Within DFT-r2SCAN, TiW2Al5 (No. 123) is found to have a density of states within about 0.2 eV of the Fermi energy of 0.536 states/eV per atom.
Within r2SCAN+D3(BJ), CuBiSb (No. 107) (on the lattice of CuInSb) is found to have a density of states within about 0.2 eV of the Fermi energy of 0.529 states/eV per atom.
Within PET-MAD-S 1.6 (machine-learned potential), Zr3O (P6322) is found to have a V/N of 18 A^3/atom. Experimentally, Zr3O (R-3c) has a volume of 17.83 Å³/atom (diffraction).
Cd2AlNS2 (No. 36) was studied in DFT-PBEsol (remark: doubtful), where its hole conductivity effective mass (directional harmonic mean) equals 0.728 mₑ.
Within BLYP, InGeP (No. 186) is found to have a density of states within about 0.2 eV of the Fermi energy of 0.394 states/eV per atom.
BiAs2Te3 (P-3m1) (+3.6% shear strain between [1-100] and [0001]) was studied in SCAN+rVV10, where its computed energy gap equals 0.0 eV.
LiHS (No. 26) was studied in GLLB-SC, where its hole conductivity effective mass (directional harmonic mean) equals 1.102 mₑ.
SrPtH4 (No. 71) (+3.38% shear strain between [001] and [100]) was studied in r2SCAN-L, where its computed energy gap equals 2.0 eV.